{"formula": "Cd2Hg3Te5", "sg": "R3m", "case": "-3% biaxial strain in the (0001) plane", "xc": "PBEsol", "remark": "without LO-TO splitting", "highest-frequency Γ mode without LO–TO splitting [1/cm]": 159}
{"formula": "tetragonal Au₄Nb", "sg": "#87", "xc": "vdW-DF-cx", "remark": "without LO-TO splitting", "highest-frequency Γ mode without LO–TO splitting [1/cm]": 170}
{"formula": "monoclinic C₃IN", "sg": "#11", "xc": "HSE06+D3", "remark": "without LO-TO splitting", "highest-frequency Γ mode without LO–TO splitting [1/cm]": 2377}
{"formula": "orthorhombic Mo₂Sc₄AsTe", "sg": "#65", "xc": "HISS", "remark": "without LO-TO splitting", "highest-frequency Γ mode without LO–TO splitting [1/cm]": 277}
{"formula": "F", "sg": "R-3m", "case": "at 3 GPa", "xc": "rVV10", "remark": "without LO-TO splitting", "highest-frequency Γ mode without LO–TO splitting [1/cm]": 893}
{"formula": "tetragonal NbCo₂Si₂", "sg": "#139", "case": "fixed Co₂HfSi₂ cell", "xc": "r2SCAN", "remark": "without LO-TO splitting", "highest-frequency Γ mode without LO–TO splitting [1/cm]": 544}
{"formula": "cubic W", "sg": "#223", "case": "(110) plane strained biaxially by +1.2%", "xc": "EAM (force field)", "remark": "without LO-TO splitting", "highest-frequency Γ mode without LO–TO splitting [1/cm]": 188}
{"formula": "YCo2Ge2", "sg": "I4/mmm", "case": "-3% biaxial strain in the (001) plane", "xc": "HSE06", "remark": "without LO-TO splitting", "highest-frequency Γ mode without LO–TO splitting [1/cm]": 345}
{"formula": "MgHgBeS3", "sg": "Imm2", "case": "-4.5% biaxial strain in the (001) plane", "xc": "PET-OMAD-S (machine-learned potential)", "remark": "without LO-TO splitting", "highest-frequency Γ mode without LO–TO splitting [1/cm]": 573}
{"formula": "RbCu2VS4", "sg": "Ama2", "case": "+6.75% shear strain between [100] and [010]", "xc": "PBEsol", "remark": "without LO-TO splitting", "highest-frequency Γ mode without LO–TO splitting [1/cm]": 484}
{"formula": "tetragonal Sn₄NiPd", "sg": "#123", "case": "at 4 gigapascals", "xc": "HSE06", "remark": "without LO-TO splitting", "highest-frequency Γ mode without LO–TO splitting [1/cm]": 190}
{"formula": "tetragonal ordered Ta₀.₅Nb₀.₅Co₂Al₃", "sg": "#139", "xc": "PBEsol", "remark": "without LO-TO splitting", "highest-frequency Γ mode without LO–TO splitting [1/cm]": 394}
{"formula": "rhombohedral AlSc₅YN₇", "sg": "#160", "case": "-3% uniaxial deformation along [11̄00], cell otherwise fixed", "xc": "r2SCAN", "remark": "without LO-TO splitting", "highest-frequency Γ mode without LO–TO splitting [1/cm]": 717}
{"formula": "triclinic PbMg₂GePAs₃", "sg": "#1", "xc": "PBEsol", "remark": "without LO-TO splitting", "highest-frequency Γ mode without LO–TO splitting [1/cm]": 353}
{"formula": "tetragonal Cu₂Ti₃", "sg": "#139", "xc": "SevenNet-0 (machine-learned potential)", "remark": "without LO-TO splitting", "highest-frequency Γ mode without LO–TO splitting [1/cm]": 226}
{"formula": "monoclinic PdSe₂", "sg": "#14", "case": "(001) plane strained biaxially by +1%", "experimental value": "unstrained PdSe2 (orthorhombic puckered pentagonal layered, Pbca): highest zone-centre phonon 271.5 cm⁻¹ (300 K, Raman)", "xc": "rVV10", "remark": "without LO-TO splitting", "highest-frequency Γ mode without LO–TO splitting [1/cm]": 230}